Computed values

| formula | symmetry | measured | functional | remark | formation energy [eV per atom] |
|---|---|---|---|---|---|
| rhombohedral MoW3O12 | R-3, no. 148 | - | PBEsol | - | -2.16 |
| hexagonal PtLi2 | P6/mmm, no. 191 | - | PET-OMat-S (machine-learned potential) | - | -0.55 |
| orthorhombic Hf2La2O7 | Cmc21, no. 36 | - | PBEsol | - | -3.64 |
| orthorhombic W2C | Pbcn, no. 60 | W2C (phase not stated): formation enthalpy = -26.359 kJ/mol (298 K) | PBEsol | - | -0.10 |
| BaPtSb | P-6m2 | - | MACE-MPA-0 (machine-learned potential) | - | -0.95 |
| hexagonal HgLiC12 | P6/mmm, no. 191 | - | PET-MAD-S 1.6 (machine-learned potential) | - | -0.08 |
| K6Cl5I | Cmmm | - | PBEsol | - | -1.92 |
| orthorhombic TiZnMnO4 | Imma, no. 74 | - | PW91 | doubtful: it includes the strain energy of another functional's geometry | -2.16 |
| CdHg4Te5 | Imm2 | - | LDA | - | -0.16 |
| trigonal Pb2K2PSb | P3m1, no. 156 | - | PET-MAD-S 1.6 (machine-learned potential) | - | -0.43 |
| hexagonal SnW3Se6Te2 | P-6m2, no. 187 | - | rev-vdW-DF2 | - | -0.24 |
| tetragonal TiZr2HfO8 | P-4m2, no. 115 | - | PBE | doubtful: it includes the strain energy of another functional's geometry | -3.28 |
| Nd4Fe16B3C | P-6m2 | - | PBE | - | -0.11 |
| AlGaMgS4 | R3m | - | LDA | - | -1.03 |
| ScAlGa2O6 | R3 | - | SevenNet-l3i5 (machine-learned potential) | - | -2.52 |
| Ge2SnN4 | R3m | - | PET-OMat-S (machine-learned potential) | - | 0.11 |
| CoTiSn | P63/mmc | - | RPBE | doubtful: it includes the strain energy of another functional's geometry | -0.21 |
| tetragonal MnZrPb2O6 | P4mm, no. 99 | - | PBE+U | - | -2.26 |
| tetragonal Co4Fe5V | P4/mmm, no. 123 | - | r2SCAN | doubtful: it includes the strain energy of another functional's geometry | -0.16 |
| orthorhombic InGaAsBi | Pmm2, no. 25 | - | LDA | - | -0.07 |
| Fe2Pt3Pd3 | P4mm | - | PBEsol | - | -0.13 |
| rhombohedral SnSc2BaO6 | R32, no. 155 | - | PBE | - | -2.64 |
| monoclinic AlInP2 | Cm, no. 8 | - | MACE-MPA-0 (machine-learned potential) | - | -0.42 |
| hexagonal Co6NbGe6 | P6/mmm, no. 191 | - | PBEsol | - | -0.33 |
| hexagonal Ca2Si | P63/mmc, no. 194 | Ca2Si (Pnma): formation enthalpy = -168 kJ/mol (powder, 298 K, Knudsen effusion mass spectrometry and microbalance) | PBE | - | -0.47 |
| monoclinic SnCuInAg | Pm, no. 6 | - | PBEsol | - | 0.01 |
| Co2FeSi | Fm-3m | formation enthalpy = -154 kJ/mol (powder, 298 K, high-temperature direct synthesis calorimetry) | MACE-MPA-0 (machine-learned potential) | - | -0.35 |
| VSSe | P63mc | - | PBE+D3(BJ) | - | -0.84 |
| rhombohedral SnCuSb2 | R3m, no. 160 | - | PET-OMat-S (machine-learned potential) | - | 0.10 |
| tetragonal NbRuO4 | I-4m2, no. 119 | - | MACE-MPA-0 (machine-learned potential) | - | -1.86 |
| tetragonal FeTi2CSn | P4/mmm, no. 123 | - | revPBE | not the ground state; doubtful: it includes the strain energy of another functional's geometry | -0.38 |
| hexagonal Au2PtNi | P-6m2, no. 187 | - | r2SCAN | - | 0.13 |